Computed values

1. tetragonal rutile SnO₂, neutral O self-interstitial, 24-atom cell, Sn-rich: DFT (PBEsol) defect formation enthalpy ΔH_f 4.90 eV
2. Mo₂FeRbO₈(10-10) slab (P-3m1, No. 164), 9.7 Å film: PBEsol+U maximum site-projected spin moment 3.237 μ_B
3. LuCaNa₃Se₄ (P-43m, No. 215), neutral Na antisite on the Lu site, 36-atom cell, from the pure elements: DFT (PBEsol) defect formation enthalpy ΔH_f 4.16 eV
4. HfZrN2 (P-6m2), (11-20) surface, 6.3 Å film: DFT (r2SCAN) average DOS within approximately ±0.2 eV of the Fermi level 0.461 states/eV per atom
5. S-phase Al₂CuMg: DFT (PBE) (remark: doubtful: it includes the strain energy of another functional's geometry) formation energy per atom -0.14 eV atom⁻¹ [experimental value: formation enthalpy -63.3 kJ/mol]
6. Ba2ZrSnO6 (I4/m), neutral Cu interstitial, 30-atom cell, from the pure elements: PET-OMat-S (machine-learned potential) defect formation enthalpy ΔH_f 4.21 eV
7. Ta₂AsP (Amm2, No. 38): DFT (PBEsol) formation energy per atom -0.72 eV atom⁻¹
8. CuO, (101) film, about 10 Å thick, with Se for the outermost O: RPBE+D3 average DOS within approximately ±0.2 eV of the Fermi level 0.502 states/eV per atom
9. Sn₃CuO₄ (I4mm, No. 107), sheet, 1 layer: MACE-MPA-0 (machine-learned potential) (remark: doubtful: it includes the strain energy of another functional's geometry) formation energy per atom -1.17 eV atom⁻¹
10. VTaTiC₃ (I4mm, No. 107): DFT (PBEsol) average DOS within approximately ±0.4 eV of the Fermi level 0.427 states/eV per atom
11. Zr₂SnHfO₈, sheet: DFT (PBEsol) computed VBM–CBM gap 2.74 eV
12. zinc-blende SiGe (F-43m, No. 216): PET-MAD-S 1.6 (machine-learned potential) volume 21.4 Å^3/atom
13. WSSe (P-3m1, No. 164), Cl atom occupying a S lattice site, 1 in 8: MACE-MPA-0 (machine-learned potential) (remark: doubtful: it includes the strain energy of another functional's geometry) energy of substitution 0.75 eV
14. NbTaSb₂O₁₀ (P1, No. 1): DFT (PBE) formation energy per atom -2.03 eV atom⁻¹
15. Al₃CuPr(100) slab (I4mm, No. 107), 4.2 Å film: DFT (PBEsol) vacuum work function 4.05 eV
16. Ti3Cr2N5 (C2/m): PET-OMat-S (machine-learned potential) B_0 226 GPa
17. InGaAsSb(11-20) slab (R3m, No. 160), 6.5 Å film: DFT (PBEsol) surface energy σ 0.57 J/m2
18. IrPt (Pmmn), (010) surface, 5.8 Å film: DFT (r2SCAN) average DOS within approximately ±0.2 eV of the Fermi level 1.396 states/eV per atom
19. MoNbN₂ (P-6m2, No. 187): DFT (PBEsol) B_0 355 GPa
20. IrTiO₄ (Cmmm, No. 65), N atom occupying an O lattice site (next to 2 Ir and 1 Ti), 3.12% N: DFT (r2SCAN) average DOS within approximately ±0.4 eV of the Fermi level 0.344 states/eV per atom
21. Al2SeS (Pmn21), (100) surface, 11.2 Å film: DFT (PBE) ionization energy 5.28 eV
22. NbTi₂HfO₈ (C222, No. 21): DFT (PBE) volume 12.8 Å^3/atom
23. Pb4CdSTe4 (R3m), (11-20) surface, 8.8 Å film: DFT (PBEsol) electron affinity 3.85 eV
24. Mo₃NbAs₄ (Pm, No. 6), neutral As antisite on the Mo site (site 2 of 3), under -1% of biaxial strain in the (001) plane (on the ordered crystal's own axes), 32-atom cell: DFT (PBEsol) avg. 1NN radial relaxation around the defect (+ outward, − inward) 0.073 angstrom, maximum host-atom displacement Δr_max 0.191 angstrom